Calculated properties

HSE06 predicts that the (101) surface of ScV2Ga4 (I4/mmm) (16.0 Å film) has a work function of 4.69 eV.

PBEsol gives Sb-site Sn (Sn_Sb) in monoclinic AlInPSb (Cc) (1 in 8) (remark: doubtful) a net spin moment of the cell of 0.329 μB and a largest spin moment on one atom of 0.045 μB.

PET-OMAD-S (machine-learned potential) gives a neutral Sc vacancy (13-fold site) in Sc4Ir2Pt (R-3m) (28-atom cell, from the pure elements) a defect formation energy of 3.50 eV.

HISS gives the (100) surface of tetragonal CdCl₂F₂Rb₂ (I4/mmm) (11.4 Å film) an ionization energy of 7.50 eV.

LDA gives monoclinic Ga₂In₂N₅Sc (Cm) an energy of formation of -0.76 eV/atom.

MS-B86bl predicts that orthorhombic Al₄MgY (Immm) (remark: doubtful: it includes the strain energy of another functional's geometry) has an energy of formation of -0.28 eV/atom.

r2SCAN gives a thin (112̄0)-oriented layer of BiNaRbTl (about 11 Å thick (on the ordered crystal's own axes)) an electron affinity of 2.20 eV.

PBEsol+DMFT gives the (110) surface of cubic AlCuMnPt (F4̄3m) (4.2 Å film) a largest lasting moment of a d shell in the paramagnet of 3.946 μB and a largest instantaneous moment of a d shell of 4.025 μB.

PBEsol predicts that the (110) surface of orthorhombic PtSi (4.5 Å film) (remark: doubtful) has a density of states within about 0.2 eV of the Fermi level of 0.413 states/eV per atom.

PBEsol gives the (110) surface of half-Heusler RhSbTi (F4̄3m) (4.3 Å film) a surface energy of 1.67 J/m2.

r2SCAN predicts that a neutral Sn vacancy in Pd9AuSn2 (P4/mmm) (24-atom cell) has a mean outward shift of the defect site's first shell of neighbours of -0.025 Å and a largest shift of a host atom of 0.074 Å.

r2SCAN gives the (001) surface of tetragonal Ru₂Ta (I4₁/amd) (18.0 Å film) a density of states within about 0.2 eV of the Fermi level of 0.889 states/eV per atom.

HSE06 predicts that cubic InIrNiSc (F4̄3m) has a density of states within about 0.4 eV of the Fermi level of 0.438 states/eV per atom.

PBEsol predicts that monoclinic Al₂Au₈Mg (C2/m) has a lattice constant a of 14.50 Å, a lattice constant b of 4.039 Å, a lattice constant c of 6.573 Å, a density of 15.09 g/cm³, a mean distance to the nearest neighbour of 2.695 Å and a β of the conventional cell of 108.9 °.

rev-vdW-DF2 gives the (110) surface of Sr2MgSn (Fm-3m) (8.5 Å film) (remark: doubtful) a work function of 3.23 eV.

HSE06 gives the (111) surface of Cu3Sn (Pm-3m) (6.6 Å film) a calculated band gap of 0.00 eV. Experimentally, bulk Cu3Sn (Cmcm) has a band gap of 0 eV (metallic, no gap).

HSE12s predicts that the (10-10) surface of Pd5Sn (R32) (8.3 Å film) has a work function of 4.79 eV.

r2SCAN gives monoclinic Fe₅O₈ (C2/m) a volume of 9.9 Å³/atom.

SevenNet-l3i5 (machine-learned potential) gives Sc6AlGaO2 (Fmmm) a transverse speed of sound in a polycrystal of 2.625 km/s and an elastic Debye temperature of 340.6 K.

r2SCAN gives hexagonal MgYZn₄ (P6/mmm) a density of states within about 0.4 eV of the Fermi level of 0.445 states/eV per atom.

PBEsol gives La-site Ca (Ca_La) in orthorhombic La₂O₅Zr (Cmcm) (1 in 8) a net spin moment of the cell of 0.987 μB and a largest spin moment on one atom of 0.135 μB.

HSE06 predicts that Sn-site Si (Si_Sn) in trigonal IrSn (P3̄m1) (1 in 18) has a density of states within about 0.4 eV of the Fermi level of 0.284 states/eV per atom.

r2SCAN+SOC predicts that a neutral Ge antisite on the Rh site (Ge_Rh) (site 1 of 3) in tetragonal Ge₃La₂Rh₄Si (P4̄m2) (40-atom cell) has a density of states within about 0.4 eV of the Fermi level of 0.583 states/eV per atom.

LDA gives the (010) surface of GaAlNSb (Cc) (11.2 Å film) a calculated smallest direct gap of 0.555 eV.